DFT results

## theta-aluminum(III) oxide
LDA results
volume: 9 Å³/atom
lab value: volume 9.37 Å³/atom (diffraction)

## RuRb2Cl4Br2 in I4/mmm
MACE-MPA-0 (machine-learned potential) results
volume: 31 Å³/atom

## Ti2Co5Cu in I4/mmm
PBEsol results
volume: 11 Å³/atom

## orthorhombic La$_3$Pd$_2$Pt$_2$Ga$_4$ in Immm
PBEsol results
volume: 21 Å³/atom

## monoclinic ordered InSe$_{0.25}$S$_{1.75}$ in Cm
r²SCAN+D3(BJ) results
volume: 23 Å³/atom

## monoclinic W$_2$MoS$_6$ in Cm
rev-vdW-DF2 results
volume: 18 Å³/atom

## CsK2I3 in I4/mmm
PET-OMat-S (machine-learned potential) results
volume: 52 Å³/atom

## rhombohedral ordered Cd$_{0.4}$Hg$_{0.6}$S$_{0.4}$Te$_{0.6}$ in R3m
PBEsol results
volume: 30 Å³/atom

## tetragonal V$_5$Mo$_3$ in P4/mmm
MACE-MPA-0 (machine-learned potential) results
volume: 14 Å³/atom

## barite-type TlO$_4$Cl
HSE06 results
volume: 18 Å³/atom
lab value: volume 17.02 Å³/atom (diffraction)

## orthorhombic Nb$_4$VW$_3$ in Cmmm
PBEsol results
volume: 16 Å³/atom

## monoclinic ordered MgS$_{0.2}$Te$_{0.4}$Se$_{0.4}$ in Cm
HSE06 results
volume: 28 Å³/atom

## Pt3Ag2 in I4/mmm
r2SCAN results
volume: 16 Å³/atom

## rhombohedral KMnF$_6$ in R-3m
PBEsol results
volume: 14 Å³/atom

## orthorhombic Fr$_2$As$_3$ in Fmmm
r2SCAN results
volume: 42 Å³/atom

## CaBiO2Br in P21/m
MACE-MPA-0+D3(BJ) (machine-learned potential) results
volume: 20 Å³/atom